compound	symmetry	case	theory	remark	theoretical bandgap [eV]	experimental value
C12H10Cl2CdN2O4	P-1	-	rVV10	-	2.34	-
LaCo2Zn2	I4/mmm	on the lattice of LaPt2Zn2	PBEsol	-	0.00	-
NaMnO2	P2/c	+1.5% uniaxial strain along [001]	HSE06	-	3.51	-
Cd3Mg2Cu2As4	P-3m1	-	r2SCAN	-	0.00	-
C8H8Fe2N8O4S2	P-1	-	LDA	doubtful: a label or description may not fit the structure that was computed	0.84	-
Hf2Rh3	I4/mmm	-	WC	-	0.00	-
Cu2SiSe3	Cc	-0.8% biaxial strain in the (010) plane	PBEsol	-	0.32	-
SnCl3Br	Pmn21	-	DD-r2SCANH	-	6.56	-
Ru2NiAl3	P4/mmm	-	HSE12	-	0.00	-
ScTeCl	Pmmn	-	B1WC	-	1.29	-
MgScAlTe4	I-4	+1% uniaxial strain along [110], other dimensions held	HSE06	-	2.15	-
orthorhombic Mo2C	-	+0.5% biaxial strain in the (100) plane	HISS	-	0.00	unstrained Mo2C (alpha-Mo2C, orthorhombic, Pbcn): band gap = 0 eV (a metal, no gap)
MnHgBr2	C2/m	-	HSE06	-	2.70	-
KBe2BO3F2	R-3c	-	r2SCAN	-	6.98	KBe2BO3F2 (R32): optical gap = 9.7 eV (7 K, lowest)
AsTaO4	P-4m2	-	PBE0@PBE	-	2.54	-
LuCu4	I4/m	on the lattice of LuAg4	PBEsol	-	0.00	-
Sr2In2Se5	Ima2	-	LDA	-	0.21	-
AlGa3N2As2	R3m	-	HSE06	-	0.00	-
SnPSe	Pnna	-2% biaxial strain in the (001) plane	r2SCAN+rVV10	-	1.60	-
NiTi	P-3	+1% uniaxial strain along [0001]	HSE06	-	0.00	unstrained NiTi (austenite, Pm-3m): band gap = 0 eV (metallic, no gap)
PtSSe	P3m1	-1.5% biaxial strain in the (0001) plane	vdW-DF	-	0.45	-
RbTlSc2S4	P-6m2	-	r2SCAN	-	1.75	-
TiSiC2	P63mc	+1.5% uniaxial strain along [11-20]	r2SCAN	-	1.42	-
CsSe3	P-1	+1.6% uniaxial strain along [001]	LDA	-	0.91	-